Calculated properties

Q: What does rVV10 give for TlIn3H4S4 [P1]?
A: The average distance d_avg from Tl to the 4 nearest atoms is 2.719 Å.

Q: What does r2SCAN+D3(BJ) give for ordered Ga₀.₇₅Al₀.₂₅P₀.₇₅As₀.₂₅ [Amm2, no. 38]?
A: The formation energy per atom is -0.54 eV per atom.

Task: estimate the DFT-HSE06 result for YCuOSe [P4/nmm, no. 129].
Answer: volume 16.4 Å^3/atom

Q: What does MS-B86bl give for La5Ag [P4/mmm] (+1% biaxial strain in the (110) plane)?
A: The calculated band gap Eg is 0.00 eV.

Q: What does DFT (LDA) give for NaGaH [R3̄m, no. 166] (remark: doubtful: it includes the strain energy of another functional's geometry)?
A: The formation energy per atom is -0.20 eV per atom.

Task: estimate the DFT-PBEsol result for SrMgAl₄ [P6/mmm, no. 191] (-1% strain applied along the [112̄0] axis).
Answer: density of states within about 0.2 eV of the Fermi energy 0.506 states/eV per atom

Task: estimate the DFT-PBEsol result for Au₂AgSn₂ [P3̄m1, no. 164].
Answer: B0 84 GPa

Task: estimate the DFT-r2SCAN result for TiAl3 [Pmmm] (remark: doubtful: two programs disagree under PBEsol).
Answer: c-axis lattice parameter 5.504 Å

Q: What does r2SCAN+rVV10 give for NiAl₂S₄ [C2/m, no. 12] (remark: doubtful)?
A: The average electron effective mass is 1.49 m_e.

Q: What does DFT (LDA) give for Li2Ca2BrCl5 [P1]?
A: The volume is 22.0 Å^3/atom.

Q: What does DFT-r2SCAN give for MgGa₂TiO₆ [R3, no. 146]?
A: The formation energy per atom is -2.62 eV per atom.

Task: estimate the DFT-r2SCAN result for ordered Mg₀.₁₂₅Zn₀.₈₇₅O [P3m1, no. 156] (+3% equibiaxial strain in (0001), other strain components zero) (remark: without LO-TO splitting).
Answer: maximum zone-center phonon frequency (no LO-TO splitting) 509 1/cm

Task: estimate the DFT-r2SCAN result for MgCd₅S₂Te₄ [P3m1, no. 156] (under an applied pressure of 6 GPa).
Answer: calculated band gap Eg 0.71 eV

Task: estimate the DFT (LDA) result for wurtsalt ZnZrN2 [P3m1].
Answer: volume 11.8 Å^3/atom

Q: What does DFT-PBEsol give for cubic boron phosphide (under biaxial strain of -1% in the (110) plane) (remark: without LO-TO splitting)?
A: The maximum zone-center phonon frequency (no LO-TO splitting) is 832 1/cm.
As measured, unstrained BP (zinc blende, F-43m) has a highest zone-centre phonon of 794 cm⁻¹ (300 K, Raman scattering).

Q: What does AM05 give for MgSc₂Ag [Fm3̄m, no. 225] (with the lattice vectors of MgY₂Ag)?
A: The density of states within about 0.2 eV of the Fermi energy is 1.277 states/eV per atom and the average vF is 2.704 10⁵ m/s.